Computed values

compound; symmetry; system; method; V/N [Å3/atom]; experimental value
Bi2PoO2; I4/mmm; -; r2SCAN+rVV10; 21; -
TiCrAs; I4/mmm; -; r²SCAN; 15; -
MnCO3 (manganese carbonate); P2/c; -; r2SCAN+U+rVV10; 11; MnCO3 (R-3c): volume 10.29 Å³/atom (295 K, diffraction)
Ni2CoS4; Imma; -; r²SCAN; 15; -
YHSe; P-6m2; -; r2SCAN+rVV10; 17; -
Mg2NiGe; I4/mmm; -; GGA-PBE; 16; -
SrHgTe2; R-3m; -; r2SCAN+rVV10; 33; -
EuZnGe; P63/mmc; -; r²SCAN; 23; -
KMgSb; P4/nmm; -; GGA-PBE; 33; volume 31.65 Å³/atom (diffraction)
LiNbB3H; Imma; spin-unpolarized; r²SCAN; 9; -
ZrSnF6; Fm-3m; -; GGA-PBE; 22; ZrSnF6 (P2/c): volume 13.83 Å³/atom (295 K, diffraction)
SrGa2Se4 (strontium selenogallate); Cccm; -; r²SCAN; 27; -
Cs2BiSbSe4; P21; -; r2SCAN+rVV10; 36; -
TiBr2 (titanium dibromide); Fd-3m; -; r2SCAN+U+rVV10; 27; -
Hf4SnB4S; P-6m2; -; r²SCAN; 14; -
TlScF6; R-3; -; r²SCAN; 15; -
Sc3CuAu2In3; P-62m; -; r²SCAN; 20; -
Be11C4N2; I4/mmm; -; r²SCAN; 7; -
KNi4Se4; Cmmm; -; r²SCAN; 22; -
La3Mn2I; P-62m; -; GGA-PBE; 32; -
NaLi2AlF6; P-1; -; r2SCAN+rVV10; 10; -
Fe3GaAs; P-6m2; -; GGA-PBE; 14; -
Gd5O4(SeO3)2Br3; C2/m; -; r2SCAN+rVV10; 17; -
RuBeGe; Pnma; -; r²SCAN; 12; -
Cu2CdZrTe4; P-42m; -; HSEsol; 29; -
MgAl2H8; Cmmm; -; r²SCAN; 9; -
Ga3RhO6; R3; -; r2SCAN+rVV10; 10; -
YPt2Si; Cmcm; -; r²SCAN; 17; -
Ca3Al4Si2; P-62m; -; r²SCAN; 23; -
Ca2Rh2Be; C2/c; -; r²SCAN; 19; -
TaOsGe; Pnma; -; GGA-PBE; 16; -
YThFe4Ge2Si2; P4/mmm; -; r²SCAN; 17; -